MACE-MPA-0 (machine-learned potential) gives cubic Ba2TiRuO6 (Fm-3m, #225) a V/N of 13.2 Å³/atom.
r²SCAN predicts that rhombohedral CsPt2Te3 (R-3m, #166) has an E_f of -0.73 eV/atom.
PBEsol predicts that orthorhombic CuSn4 (Ccce, #68) has a theoretical VBM–CBM gap of 0.00 eV.
r²SCAN predicts that Ag (elemental silver) has a V/N of 17.4 Å³/atom. Experiment gives it a volume of 17.05 Å³/atom (293 K, diffraction).
SevenNet-0 (machine-learned potential) gives Mg2SnGeO6 (R3) (remark: without LO-TO splitting) a highest Γ-point phonon frequency of 628 cm⁻¹.
PBE+D3(BJ) gives monoclinic TaPtS4 (P2/m, #10) (at 3 GPa) a mean density of states in a window of roughly ±0.2 eV centred on EF of 0.574 states/eV per atom.
PBEsol predicts that monoclinic PdNi3Ge2Si2 (Pm, #6) (+2% uniaxial strain along [001]) has an a-axis lattice constant of 5.313 Å, a unit cell dimension b of 3.380 Å, a c-axis lattice parameter of 5.906 Å, a volumetric mass density of 7.578 g/cm^3, an avg. NN distance rNN of 2.327 Å and a smallest first-neighbour distance of silicon of 2.298 Å.
MS2 predicts that a freestanding sheet of GeSb2Se4 (remark: doubtful) has an IP of 5.64 eV.
PBE+D2 predicts that orthorhombic Se (selenium) (Pmc21, #26) (at 1.5 GPa) has a DOS at the Fermi level of 0.481 states/eV per atom.
r²SCAN predicts that orthorhombic Nb3Mo3AgAl (Pmm2, #25) (+1.2% uniaxial strain along [010]) has an a-axis lattice constant of 5.082 Å, a unit cell dimension b of 5.173 Å, a c-axis lattice parameter of 5.055 Å, a volumetric mass density of 8.766 g/cm^3, an avg. NN distance rNN of 2.560 Å and a smallest first-neighbour distance of molybdenum of 2.439 Å.
PET-OMat-S (machine-learned potential) gives tetragonal La2PtTiO6 (P4/mmm, #123) (at 6 GPa) a V/N of 12.7 Å³/atom.
GFN1-xTB (tight binding) predicts that PbSi2N4 (Pm) has a theoretical smallest valence-to-conduction band gap at the same k-point of 0.841 eV.